Volume: theory against experiment

Cu(C3H4O3N)2·2H2O (P-1). Calculations give 9.104 Å³/atom with HSE06+D3(BJ), 8.57 Å³/atom with r2SCAN+rVV10, 8.918 Å³/atom with rVV10 and 8.722 Å³/atom with r2SCAN+D3(BJ). Measurements give 9.14 Å³/atom (100 K, diffraction).

C9H3FMn2O6 (C2/c). Calculations give 11.28 Å³/atom with r2SCAN+rVV10. Measurements give 11.57 Å³/atom (150 K, diffraction).

rhombohedral BaTiO3. Calculations give 12.94 Å³/atom with HSE06 hybrid DFT, 13.48 Å³/atom with DFT (PBE), 12.39 Å³/atom with DFT-LDA, 13.03 Å³/atom with r2SCAN meta-GGA and 12.7 Å³/atom with DFT (PBEsol). In the lab it is 12.84 Å³/atom (diffraction), 12.84 Å³/atom (diffraction) and 12.83 Å³/atom (diffraction).

C7H6S5 (P-1). Calculations give 13.17 Å³/atom with r2SCAN+rVV10. Measurements give 13.97 Å³/atom (291 K, diffraction).

Fe2(SO4)3 (R-3). Calculations give 12.67 Å³/atom with r2SCAN+rVV10, 12.94 Å³/atom with r2SCAN+U, 13.65 Å³/atom with MACE-MPA-0 (machine-learned potential), 13.03 Å³/atom with DFT (PBEsol) and 12.94 Å³/atom with r2SCAN meta-GGA. Measurements give 12.75 Å³/atom (diffraction).

BaTi2O5 (C2). Calculations give 12.86 Å³/atom with SevenNet-0+D3(BJ) (machine-learned potential), 12.54 Å³/atom with DFT (PBEsol), 13.26 Å³/atom with DFT (PBE), 12.76 Å³/atom with r2SCAN meta-GGA and 12.71 Å³/atom with HSE06 hybrid DFT. In the lab it is 12.70 Å³/atom (293 K, diffraction).

Ca5Si2O8(SO4) (Pnma). Calculations give 13.34 Å³/atom with r2SCAN meta-GGA. Experiment gives 13.44 Å³/atom (diffraction).

ReCl3 (R-3m). Calculations give 27.49 Å³/atom with vdW-DF2, 24.48 Å³/atom with DFT-LDA, 25.63 Å³/atom with optB88-vdW, 27.62 Å³/atom with r2SCAN meta-GGA and 25.69 Å³/atom with rev-vdW-DF2. Measurements give 26.13 Å³/atom (diffraction).

Cu3P (P63cm). Calculations give 12.29 Å³/atom with r2SCAN meta-GGA and 12.14 Å³/atom with r2SCAN+rVV10. In the lab it is 12.48 Å³/atom (diffraction) and 12.61 Å³/atom (diffraction).

Sr2Sn(OH)8 (P21/c). Calculations give 9.94 Å³/atom with HSE06 hybrid DFT, 9.82 Å³/atom with r2SCAN meta-GGA and 9.64 Å³/atom with r2SCAN+rVV10. In the lab it is 9.86 Å³/atom (diffraction).

C22F14 (C2/m). Calculations give 12.79 Å³/atom with PET-OMAD-S+D3(BJ) (machine-learned potential), 11.34 Å³/atom with DFT-LDA, 11.79 Å³/atom with r2SCAN+rVV10, 12.32 Å³/atom with optPBE-vdW and 12.34 Å³/atom with PET-MAD-S 1.6+D3(BJ) (machine-learned potential). In the lab it is 12.50 Å³/atom (diffraction).

C9H8BrNO (P-1). Calculations give 9.969 Å³/atom with rVV10, 10.69 Å³/atom with MACE-MPA-0+D3(BJ) (machine-learned potential) and 10.04 Å³/atom with r2SCAN+D3(BJ). Measurements give 10.67 Å³/atom (298 K, diffraction).

Rb4Ge3B6O17 (Cc). Calculations give 13.55 Å³/atom with r2SCAN meta-GGA. In the lab it is 13.53 Å³/atom (293 K, diffraction).

fluorite CaF2. Calculations give 12.59 Å³/atom with DFT-LDA, 13.62 Å³/atom with HSE06 hybrid DFT, 13.64 Å³/atom with SevenNet-l3i5+D3(BJ) (machine-learned potential), 13.96 Å³/atom with DFT (PBE) and 14.38 Å³/atom with BLYP. Measurements give 13.59 Å³/atom (298 K, diffraction).

C12H32O22Yb2 (P-1). Calculations give 8.44 Å³/atom with r2SCAN+rVV10. Experiment gives 8.94 Å³/atom (100 K, diffraction).

Ba5P5I3 (C2/m). Calculations give 35.11 Å³/atom with r2SCAN+rVV10. Measurements give 35.28 Å³/atom (diffraction).